When In2ClBr in P4/mmm is calculated with DFT (LDA) (remark: without LO-TO splitting), the highest-frequency Γ mode without LO–TO splitting is 142 cm^-1.

When KBiZr$_2$O$_6$ in P4/mmm, no. 123 is calculated with MACE-MPA-0 (machine-learned potential) (remark: without LO-TO splitting), the highest-frequency Γ mode without LO–TO splitting is 770 cm^-1.

We ran PET-MAD-S 1.6 (machine-learned potential) on YAg$_2$GaH$_8$ in I$\bar{4}$, no. 82 (remark: without LO-TO splitting) and found that its highest-frequency Γ mode without LO–TO splitting is 1839 cm^-1.

We ran MACE-MPA-0 (machine-learned potential) on Y$_2$TaNbO$_8$ in C2, no. 5 (remark: without LO-TO splitting) and found that its highest-frequency Γ mode without LO–TO splitting is 774 cm^-1.

Experiment gives CoSi (P213) a highest zone-centre phonon of 420 cm⁻¹ (single crystal, infrared reflectivity). We ran DFT-PBE on B20 CoSi in P2$_1$3, no. 198 (remark: without LO-TO splitting) and found that its highest-frequency Γ mode without LO–TO splitting is 429 cm^-1.

We ran MACE-MPA-0 (machine-learned potential) on WSeO$_6$ in P4/mmm, no. 123 (remark: without LO-TO splitting) and found that its highest-frequency Γ mode without LO–TO splitting is 711 cm^-1.

We ran DFT-PBEsol on GeSi$_5$ in I$\bar{4}$m2, no. 119 (1 GPa) (remark: without LO-TO splitting) and found that its highest-frequency Γ mode without LO–TO splitting is 501 cm^-1.

We ran MACE-MPA-0 (machine-learned potential) on Ta$_3$SnSe$_6$ in P6$_3$/mcm, no. 193 (remark: without LO-TO splitting) and found that its highest-frequency Γ mode without LO–TO splitting is 241 cm^-1.

We ran vdW-DF-C09 on AgIn in Pm-3m (remark: without LO-TO splitting) and found that its highest-frequency Γ mode without LO–TO splitting is 115 cm^-1.

We ran PET-MAD-S 1.6 (machine-learned potential) on L21 NbRu$_2$Al (remark: without LO-TO splitting) and found that its highest-frequency Γ mode without LO–TO splitting is 291 cm^-1.

When WCu in Pm$\bar{3}$m, no. 221 is calculated with DFT-PBEsol (remark: without LO-TO splitting), the highest-frequency Γ mode without LO–TO splitting is 205 cm^-1.

When BaCuSF in P4/nmm, no. 129 is calculated with PET-MAD-S 1.6 (machine-learned potential) (remark: without LO-TO splitting), the highest-frequency Γ mode without LO–TO splitting is 294 cm^-1.

We ran PET-OMat-S (machine-learned potential) on Fe6PtGa in P4/mmm (remark: without LO-TO splitting) and found that its highest-frequency Γ mode without LO–TO splitting is 274 cm^-1.

When Ta$_4$WC$_5$ in C2/m, no. 12 is calculated with PET-OMAD-S (machine-learned potential) (remark: without LO-TO splitting), the highest-frequency Γ mode without LO–TO splitting is 689 cm^-1.

We ran PET-OMAD-S (machine-learned potential) on cubic perovskite KBiO$_3$ (remark: without LO-TO splitting) and found that its highest-frequency Γ mode without LO–TO splitting is 542 cm^-1.

We ran DFT-PBEsol on RuPt in R$\bar{3}$m, no. 166 (+1% (0001) biaxial strain, out-of-plane dimension fixed) (remark: without LO-TO splitting) and found that its highest-frequency Γ mode without LO–TO splitting is 210 cm^-1.

As measured, unstrained Ge (4-layer polytype, P63/mmc) has a highest zone-centre phonon of 299 cm⁻¹ (powder, Raman). We ran DFT-PBEsol on hexagonal-diamond Ge in P63/mmc (+3.6% biaxial strain in the (10-10) plane) (remark: without LO-TO splitting) and found that its highest-frequency Γ mode without LO–TO splitting is 269 cm^-1.

When K$_2$SbNbO$_6$ in P4/mmm, no. 123 is calculated with DFT-PBE (remark: without LO-TO splitting), the highest-frequency Γ mode without LO–TO splitting is 726 cm^-1.

We ran DFT-PBE on Al$_2$PSb in P$\bar{4}$m2, no. 115 (ε_[100] = -2.4%, uniaxial) (remark: without LO-TO splitting) and found that its highest-frequency Γ mode without LO–TO splitting is 387 cm^-1.

We ran DFT-PBE on MgZnO$_2$ in P$\bar{4}$m2, no. 115 (+1.5% shear deformation between [100] and [001]) (remark: without LO-TO splitting) and found that its highest-frequency Γ mode without LO–TO splitting is 518 cm^-1.

Experimentally, unstrained LuH2 (Fm-3m) has a highest zone-centre phonon of 1200 cm⁻¹ (powder, Raman spectroscopy). We ran DFT-r2SCAN on fluorite-type LuH$_2$ in Fm$\bar{3}$m, no. 225 ((111) plane strained biaxially by -1%) (remark: without LO-TO splitting) and found that its highest-frequency Γ mode without LO–TO splitting is 1248 cm^-1.

We ran PET-OMat-S+D3(BJ) (machine-learned potential) on In$_2$SSe$_2$ in P$\bar{3}$m1, no. 164 (remark: without LO-TO splitting) and found that its highest-frequency Γ mode without LO–TO splitting is 221 cm^-1.

Experimentally, InN (F-43m) has a highest zone-centre phonon of 457 cm⁻¹ (film, Raman scattering). We ran TPSS on rock-salt InN in Fm-3m (at 12 GPa) (remark: without LO-TO splitting) and found that its highest-frequency Γ mode without LO–TO splitting is 348 cm^-1.

Experiment gives Ag2O (Pn-3m) a highest zone-centre phonon of 540 cm⁻¹ (powder, 300 K, far-infrared absorption). We ran DFT-r2SCAN on cubic Ag$_2$O in Pn$\bar{3}$m, no. 224 (remark: without LO-TO splitting) and found that its highest-frequency Γ mode without LO–TO splitting is 549 cm^-1.

When unstrained Cu2O (cuprite, Pn-3m) is measured, the highest zone-centre phonon is 605 cm⁻¹ (single crystal, infrared reflectance with Kramers-Kronig transformation). We ran DFT-PBEsol on Cu2O in Pn-3m (-1.5% uniaxial strain along [111]) (remark: without LO-TO splitting) and found that its highest-frequency Γ mode without LO–TO splitting is 663 cm^-1.

We ran MACE-MPA-0 (machine-learned potential) on CsLiNb$_2$S$_6$ in R32, no. 155 (remark: without LO-TO splitting) and found that its highest-frequency Γ mode without LO–TO splitting is 379 cm^-1.

When YHfC$_2$ in R$\bar{3}$m, no. 166 (constrained to the YNbC$_2$ lattice) is calculated with PET-MAD-S 1.6 (machine-learned potential) (remark: without LO-TO splitting), the highest-frequency Γ mode without LO–TO splitting is 623 cm^-1.

When InGaSeTe in R3m, no. 160 ((0001) plane strained biaxially by -1.5%) is calculated with PET-OMAD-S+D3(BJ) (machine-learned potential) (remark: without LO-TO splitting), the highest-frequency Γ mode without LO–TO splitting is 261 cm^-1.

We ran Stillinger-Weber (force field) on Hg$_5$Se$_2$Te$_3$ in R3m, no. 160 (+3% (001) biaxial strain, out-of-plane dimension fixed) (remark: without LO-TO splitting) and found that its highest-frequency Γ mode without LO–TO splitting is 191 cm^-1.

Measurements on CuO (monoclinic (tenorite), C2/c) find a highest zone-centre phonon of 625 cm⁻¹ (powder, 300 K, Raman spectroscopy). We ran DFT (LDA) on CuO in P4$_2$/mmc, no. 131 (remark: without LO-TO splitting) and found that its highest-frequency Γ mode without LO–TO splitting is 563 cm^-1.

Experimentally, Si0.75Ge0.25 (diamond-type random alloy, Fd-3m) has a highest zone-centre phonon of 502 cm⁻¹ (film, 300 K, Raman scattering). When GeSi$_3$ in R3m, no. 160 ((0001) plane strained biaxially by -2%) is calculated with DFT-PBEsol (remark: without LO-TO splitting), the highest-frequency Γ mode without LO–TO splitting is 510 cm^-1.

When PbCdSe$_2$ in R$\bar{3}$m, no. 166 is calculated with DFT-r2SCAN (remark: without LO-TO splitting), the highest-frequency Γ mode without LO–TO splitting is 156 cm^-1.